DFT results

Compound & Symmetry & Case & Functional & Remark & Calculated E$_{gap}$ [eV] & expt. \\
\hline
K$_{3}$ZnH$_{5}$ & I4/mcm & +0.75% biaxial strain in the (001) plane & DFT (PBEsol) & - & 3.52 & - \\
SiGe & R-3m & +1% biaxial strain in the (0001) plane, other dimensions held & PBE0@PBE & - & 1.50 & Si0.5Ge0.5 (alloy, amorphous): optical gap = 1.45 eV (film, hydrogenated a-Si,Ge:H, about 50 at.% Ge, glow discharge, Tauc plot) \\
Ba2ZrTiO6 & P4/mmm & - & GW (G0W0@PBE) & - & 3.68 & Ba2ZrTiO6 (alloy, Pm-3m): band gap = 3.3 eV (diffuse reflectance) \\
TiGe & F$\bar{4}$3m & - & HSE06 hybrid DFT & - & 0.63 & - \\
Nb$_{2}$HfMoS$_{4}$Se$_{4}$ & - & atomically thin sheet & GFN1-xTB (tight binding) & doubtful: the gap is so narrow that the bands may be crossed or inverted & 0.09 & - \\
ordered W$_{0.5}$Mo$_{0.5}$Se$_{2}$ & P$\bar{6}$m2 & - & GW (G0W0@PBE) & - & 1.17 & W0.5Mo0.5Se2 (monolayer, P63/mmc): optical gap = 1.65 eV (monolayer, 12 K, photoluminescence) \\
rock salt KBr & Fm$\bar{3}$m & - & DFT-LDA & - & 4.53 & band gap = 7.5 eV (rock-salt, approximate) \\
Hf$_{3}$SiO$_{8}$ & C2/m & - & HSE06@PBE & - & 4.52 & - \\